Calculated properties

TaVAl6 (space group P4/mmm) | r²SCAN | spin polarisation of the current, negative for the minority spin: 0.0 % | lowest plasma frequency of any direction: 1.43 eV | highest plasma frequency of any direction: 1.54 eV | resistivity times mean free path: 77.4 10⁻¹⁶ Ω m² | resistivity times mean free path, along the best axis: 61.2 10⁻¹⁶ Ω m² | resistivity times mean free path, along the worst axis: 89.2 10⁻¹⁶ Ω m²
Ca$_2$(CN$_2$)F$_2$ (space group P2$_1$/m, monoclinic) | PBE0 | energy of formation: -2.24 eV per atom
RbEuCl3 (space group Pm-3m) | r2SCAN+rVV10 | volume: 34.4 Å³ per atom
LiAlO$_2$ (space group P4/nmm, tetragonal) | r2SCAN+rVV10 | energy of formation: -2.86 eV per atom [expt.: LiAlO2 (P41212): formation enthalpy -1190 kJ/mol, or -3.08 eV/atom (298 K, Kubaschewski's thermochemical tables)]
Rb$_2$Po$_2$O$_5$ (space group Pba2, orthorhombic) | r²SCAN (remark: no self-trapped carrier was found) | electron self-trapping energy: 0.00 eV
YTe$_5$ (space group P4/nmm, tetragonal) | r2SCAN+rVV10 | volume: 31.2 Å³ per atom
KCuAl$_2$Se$_4$ (space group Ama2, orthorhombic) | r2SCAN+rVV10 (remark: or more) | hole mass in the heaviest direction: 50 mₑ
Zr$_2$Nb$_3$ (space group I4/mmm, tetragonal) | GGA-PBE | net moment: 0.00 μB per atom
Sr$_2$LaAlO$_5$ (space group Ima2, orthorhombic) | DD-r2SCANH with spin-orbit coupling | excess of the least direct gap over the band gap by DD-r2SCANH: 0.01 eV
K$_2$Ge$_4$O$_7$ (space group R$\bar{3}$m, rhombohedral) | r²SCAN | highest vibration at Γ, without the longitudinal shift: 1015 cm⁻¹ | frequency of the strongest infrared line: 716 cm⁻¹ | share of the strongest infrared line in the strength of all: 46 % | strength of the strongest infrared line: 3410 km/mol per formula unit | strength per volume of all the infrared lines: 33.42 km/mol per Å³
SrZnSb$_2$ (space group P4/nmm, tetragonal) | r2SCAN+rVV10 | energy of formation: -0.69 eV per atom
CsKCdPb (space group P21/m) | r²SCAN | energy of formation: -0.28 eV per atom
ZrTiGe (space group P4/nmm) | r²SCAN | largest atomic moment: 0.71 μB | magnetisation: 0.00 T | size of the spin polarisation at Fermi level: 0.0 % | lead of parallel spins over the best other order: -5.8 meV per magnetic atom
Ag3Ir(CN)6 (space group P-31m) | r²SCAN | net moment: 0.00 μB per atom
KLaO$_2$ (space group R$\bar{3}$m, rhombohedral) | r²SCAN | volume: 18.6 Å³ per atom [expt.: volume 18.49 Å³/atom (diffraction)]
Sr$_2$CuAsF$_2$ (space group P6$_3$/mmc, hexagonal) | the Wannier-Mott model (on r2SCAN's masses and permittivity) | radius of the exciton by the Wannier-Mott model: 17.6 Å | binding energy of the exciton by the Wannier-Mott model: 0.072 eV
Ba$_2$Pt (space group Pnma, orthorhombic), spin-restricted | r²SCAN | energy of formation: -0.72 eV per atom
1T-RhTe2 (space group P-3m1) | r2SCAN+rVV10 | energy of formation: -0.44 eV per atom
LaMg$_2$Ag$_2$ (space group I4/mmm, tetragonal) | PET-MAD, quasi-harmonic to first order (on a structure that the potential relaxed and DFT didn't) | mean linear thermal expansion at 300 K by a learned potential: 16.4 10⁻⁶/K | mean Grüneisen parameter at 300 K by a learned potential: 1.74 | thermal expansion along a at 300 K by a learned potential: 14.8 10⁻⁶/K | thermal expansion along b at 300 K by a learned potential: 14.8 10⁻⁶/K | thermal expansion along c at 300 K by a learned potential: 19.4 10⁻⁶/K
rutile-type ZrO$_2$, temperature: 300 | Boltzmann equation in PBEsol | mean lattice thermal conductivity at 300 K by the Boltzmann equation in PBEsol: 16.99 W/(m K) [expt.: ZrO2 (phase not stated): thermal conductivity 2 W/(m K) (273 to 1473 K)]
Rb$_5$LaO$_4$ (space group Pmmn, orthorhombic) | r2SCAN, of the electrons alone, at long wavelengths | refractive index: 1.709 | birefringence: 0.030
LaIrSb$_2$ (space group P4/nmm, tetragonal) | r²SCAN | net moment: 0.00 μB per atom
Pb$_3$Po$_2$Se (space group P$\bar{3}$m1, trigonal) | r2SCAN+rVV10 | density: 9.20 g/cm³ | energy above competing phases: 16 meV/atom | cohesive energy: 3.25 eV/atom
PbPoF$_6$ (space group Fm$\bar{3}$m, cubic) | r2SCAN+rVV10 | volume: 23.9 Å³ per atom
PdZrCl$_6$ (space group C2/m, monoclinic) | HSE06+D3 | volume: 25.1 Å³ per atom
Zr$_4$C$_2$NH (space group R$\bar{3}$m, rhombohedral) | r2SCAN+rVV10, for the best-conducting or the mean polarisation | energy of the lowest plasmon for the best-conducting or the mean polarisation: 16.21 eV
RbI2F (space group P4/mmm) | r2SCAN+rVV10 | energy of formation: -1.42 eV per atom
Cs$_2$CrSnCl$_6$ (space group I4/mmm, tetragonal) | HSE06 | calculated band gap: 1.63 eV
SrBeSi (space group P$\bar{6}$m2, hexagonal) | r²SCAN | phonon-limited resistivity at 300 K along the best direction: 43.38 μΩ cm
AgHgAuS$_2$ (space group C2/c, monoclinic) | r2SCAN+rVV10 | density: 8.32 g/cm³ | cohesive energy: 2.93 eV/atom
elpasolite Cs2KScCl6 (space group Fm-3m) | r2SCAN+rVV10 | mean mass of the heavier carrier: 3.44 mₑ | ratio of the heavier carrier's mean mass to the lighter one's: 1.15
Li$_2$CdGe (space group F$\bar{4}$3m, cubic) | GGA-PBEsol | volume: 16.4 Å³ per atom